At the LDA level, a (001) slab of ThGe2 (thorium digermanide) (thickness ~10 Å, Hf replacing the outermost Th atoms) shows a work function Φ of 4.45 eV. At the revTPSS level, a neutral Sb vacancy in InAlNSb in R3m (28-atom cell, from the pure elements) (remark: doubtful: it includes the strain energy of another functional's geometry) shows a defect formation enthalpy ΔH_f of 0.52 eV. According to LDA, the (10-10) surface of V2C (divanadium carbide) in P-3m1, No. 164 (film thickness 12.4 Å) (remark: doubtful: it includes the strain energy of another functional's geometry) has a γ_surf of 3.70 J m-2. According to r²SCAN, HfFeSi (0 1 0) in Pnma, No. 62 (film thickness 3.9 Å) (remark: doubtful: it includes the strain energy of another functional's geometry) has a γ_surf of 2.76 J m-2. According to PET-OMat-S (machine-learned potential), HfZr7C6N2 in C2/m has a bulk elastic modulus of 222 GPa. According to revPBE, SnGeSi8C10 in Pm (remark: doubtful) has an effective mass of electrons of 0.38 m0. At the r²SCAN level, the (101) surface of CsFe2As2 in I4/mmm (7.2 Å film) shows a near-Fermi-level density of states (DOS, window half-width ≈ 0.2 eV) of 0.577 states/eV per atom, a spin polarization near the Fermi level of -38.83 % and a largest on-site spin moment of 2.554 μ_B. At the PBE level, Cs2SnBr2I4 (1 0 1) in I4/mmm, No. 139 (film thickness 20.5 Å) shows an average nearest-neighbor distance ⟨d_NN⟩ of 3.053 angstrom, a separation of the film's two opposite outermost atomic planes of 17.19 angstrom and a shortest interatomic distance d_min of 2.675 angstrom. According to MACE-MPA-0 (machine-learned potential), Cs5RbO2Br2 in I4/mmm, No. 139 has an E_f of -1.36 eV/atom. At the AM05 level, Zr2TiPdSi4 in Pm, No. 6 (remark: doubtful: it includes the strain energy of another functional's geometry) shows an E_f of -0.77 eV/atom. According to PBE, Mo6SbS8 in R-3 (remark: doubtful) has a near-Fermi-level density of states (DOS, window half-width ≈ 0.4 eV) of 0.385 states/eV per atom. According to PBE, Ga4Sc3AlP8 in Fmm2, No. 42 (remark: doubtful: it includes the strain energy of another functional's geometry) has an E_f of -0.61 eV/atom. According to r2SCAN+D3(BJ)-ATM, the neutral N vacancy (VN) (site 1 of 8) in Y2ScAlN4 in R3m, No. 160 (supercell size: 48 atoms) has a calculated largest gap near E_F of 0.422 eV and a calculated energy gap between occupied and unoccupied states of 0.000 eV. According to r²SCAN, ordered Mg0.25Cd0.75O in Pm, No. 6 has a volume per atom of 15.2 Å³ per atom. In the lab, Bi2Te3 (R-3m) shows a band gap of 0.15 eV (0 K). According to PBE+D4, Bi2Te3 (bismuth telluride) in R-3m, No. 166 has a calculated largest gap near E_F of 0.237 eV and a calculated energy gap between occupied and unoccupied states of 0.237 eV. According to HSE06+D3(BJ), the neutral Ga vacancy (VGa) (site 2 of 2) in Ga2AlP3 in P3m1, No. 156 (supercell size: 24 atoms) (remark: doubtful: the moment doesn't fit the electron count, so bands are partly filled on this k-mesh) has a calculated largest gap near E_F of 1.163 eV, a calculated energy gap between occupied and unoccupied states of 0.000 eV, a cell spin magnetic moment of 1.5 μ_B and a largest on-site spin moment of 0.233 μ_B. According to PBEsol, Ga2AlAs3 (11-20) in P3m1, No. 156 (film thickness 6.0 Å) has a γ_surf of 0.77 J m-2. Experiment gives InSb (F-43m) a work function of 4.77 eV (300 K, photoelectric emission). At the PBEsol level, the (1 0 0) surface of InSb (indium antimonide) in Imm2, No. 44 (film thickness 16.8 Å) shows a work function Φ of 4.23 eV. According to LDA, the neutral vacancy (VC) in body-centered tetragonal carbon (supercell size: 32 atoms) (remark: doubtful: the moment doesn't fit the electron count, so bands are partly filled on this k-mesh) has a cell spin magnetic moment of 0.550 μ_B and a largest on-site spin moment of 0.069 μ_B. At the PBE0@PBE level, In2GaP2As (0 1 0) in Imm2, No. 44 (film thickness 8.2 Å) shows a calculated lowest direct band-gap energy E_dir of 2.386 eV. According to PBE, ordered Mg0.5Zn0.5O in Cmmm, No. 65 has a length of lattice vector a of 7.881 angstrom, a unit-cell parameter b of 7.887 angstrom, a c-axis lattice parameter of 3.302 angstrom, a D_calc of 3.937 g/cm3, an average nearest-neighbor distance ⟨d_NN⟩ of 1.971 angstrom and a shortest interatomic distance d_min of 1.957 angstrom. Experimentally, CdTe (F-43m) has an ionisation energy of 5.7 eV. At the PBEsol level, wurtzite cadmium telluride (10-10) (film thickness 12.1 Å) shows an E_vac − E_VBM of 5.37 eV. At the r2SCAN+rVV10 level, a (100) slab of ZrO2 (zirconia) (thickness ~8 Å, S replacing the outermost O atoms) shows a calculated lowest direct band-gap energy E_dir of 2.178 eV. In experiments on MgTiO3 (R-3), the volume is 10.25 Å³/atom (diffraction). At the MACE-MPA-0 (machine-learned potential) level, geikielite (MgTiO3) in R-3 shows a volume per atom of 10.6 Å³ per atom.